## BaMgAl (space group I4/mmm), -2% uniaxial strain along [110]
r²SCAN results
remark: without LO-TO splitting
highest zone-center phonon: 297 cm⁻¹

## Ca1 I6 Rb1 Sb1 (space group P312), biaxially strained by +0.75% in the (0001) plane
SG4 results
remark: without LO-TO splitting
highest zone-center phonon: 187 cm⁻¹

## Rb2 Te1 (space group P4/nmm)
r²SCAN results
remark: without LO-TO splitting
highest zone-center phonon: 104 cm⁻¹

## HfTaNb2Ge2 (space group I4mm)
HSE results
remark: without LO-TO splitting
highest zone-center phonon: 320 cm⁻¹

## 4H-ZnS (space group P6_3mc), uniaxial strain ε = +0.8% along [0001]
GGA-PBEsol results
remark: without LO-TO splitting
highest zone-center phonon: 335 cm⁻¹
experiment: unstrained ZnS (F-43m): highest zone-centre phonon = 276.9 cm⁻¹ (inelastic neutron scattering at room temperature)

## Pt1 Se1 (space group R3m)
r²SCAN results
remark: without LO-TO splitting
highest zone-center phonon: 236 cm⁻¹

## Hf1 S1 Se5 Sn2 (space group P3m1)
rVV10 results
remark: without LO-TO splitting
highest zone-center phonon: 295 cm⁻¹

## LaNiGe2Sn (space group I4mm), on the lattice of LaPtGe2Sn
r²SCAN results
remark: without LO-TO splitting
highest zone-center phonon: 194 cm⁻¹

## Mn2 P2 Sr1 (space group P-3m1)
r²SCAN results
remark: doubtful: it relaxed to a cell whose proportions differ from the given one's by over 8%; without LO-TO splitting
highest zone-center phonon: 274 cm⁻¹

## Ba1 Ga2 In2 (space group I4/mmm), under 6 GPa pressure
GGA-PBEsol results
remark: without LO-TO splitting
highest zone-center phonon: 254 cm⁻¹

## Cd2 S3 Zn1 (space group P-3m1)
r²SCAN results
remark: without LO-TO splitting
highest zone-center phonon: 290 cm⁻¹

## Ge-III, biaxially strained by +1.5% in the (001) plane
GGA-PBEsol results
remark: without LO-TO splitting
highest zone-center phonon: 274 cm⁻¹
experiment: unstrained Ge (Fd-3m): highest zone-centre phonon = 301 cm⁻¹ (Raman spectroscopy)